Calculated properties

RbKTl2Br3Cl in Pm; GGA-PBEsol; volume: 35.5 Å³ per atom
intermetallic LiIn3Mn4Sn4 in I4mm; HSE; volume: 23.1 Å³ per atom
wurtzite cadmium telluride in P6_3mc; PET-MAD-S 1.6 (machine-learned potential); volume: 35.2 Å³ per atom [measured: CdTe (F-43m): volume 34.01 Å³/atom (diffraction)]
molybdenum tribromide (MoBr3) in C2/m; r2SCAN+rVV10; volume: 27.9 Å³ per atom [measured: MoBr3 (Pmmn): volume 28.53 Å³/atom (diffraction)]
silver titanium fluoride Ag3TiF7 in R3m, ε_[11-20] = -2%, uniaxial; r2SCAN+rVV10; volume: 12.9 Å³ per atom
NbPO5 in P4/nmm, +0.8% biaxial strain in the (100) plane; r2SCAN+D3(BJ)-ATM; volume: 12.2 Å³ per atom [measured: unstrained NbPO5 (P4/n): volume 11.97 Å³/atom (298 K, diffraction)]
intermetallic MgIrPtZn in F-43m; SCAN; volume: 13.8 Å³ per atom
tantalum niobium germanide TaNbGe in Fmmm, ε_[001] = -2%, uniaxial; GGA-PBEsol; volume: 16.4 Å³ per atom
intermetallic Cd2AuZn3 in R-3m; r²SCAN; volume: 17.1 Å³ per atom
intermetallic Ta2CrIr in P4/mmm; SevenNet-0 (machine-learned potential); volume: 15.6 Å³ per atom
Ga4NAs2Sb in I-42m, under an applied pressure of 1.5 GPa; MACE-MPA-0 (machine-learned potential); volume: 20.8 Å³ per atom
L21 ScCu2In; HSE12s; volume: 16.5 Å³ per atom [measured: volume 16.09 Å³/atom (diffraction)]